CoAl6 (Cmcm)
functional: DFT-r2SCAN
enthalpy of formation: -0.2 eV per atom

cadmium arsenide CdAs2 (I4122, tetragonal)
functional: r2SCAN+rVV10
enthalpy of formation: -0.1 eV per atom
lab value: formation enthalpy -4.2 kcal/mol (298 K)

intermetallic Ni2CuAl (P4/mmm, tetragonal)
functional: DFT-r2SCAN
enthalpy of formation: -0.4 eV per atom
lab value: Ni2CuAl (alloy, Pm-3m): formation enthalpy -155.6 kJ/mol, or -0.4032 eV/atom (high-temperature direct reaction calorimetry)

calcium scandium oxide CaSc4O6 (Cmcm, orthorhombic)
functional: DFT-r2SCAN
enthalpy of formation: -3.5 eV per atom

Ni3CuN (Pm-3m)
functional: DFT-r2SCAN
enthalpy of formation: 0.0 eV per atom

lithium gold gallium oxide LiAuGa2O4 (P-3m1, trigonal)
functional: DFT-r2SCAN
enthalpy of formation: -1.8 eV per atom

Sr4Bi6O13 (Amm2)
functional: r2SCAN+rVV10
enthalpy of formation: -2.0 eV per atom

AsSeF (P21/c)
functional: r2SCAN+rVV10
enthalpy of formation: -1.0 eV per atom

copper iridium oxide CuIr2O6 (Cmmm, orthorhombic)
functional: DFT-r2SCAN
enthalpy of formation: -0.8 eV per atom

MgB36N36 (P-3m1, trigonal)
functional: r2SCAN+rVV10
enthalpy of formation: -1.4 eV per atom

RhBi4 (Fddd)
functional: r2SCAN+rVV10
enthalpy of formation: -0.1 eV per atom

Mn2Pd5I (P-4m2)
functional: DFT-r2SCAN
enthalpy of formation: -0.4 eV per atom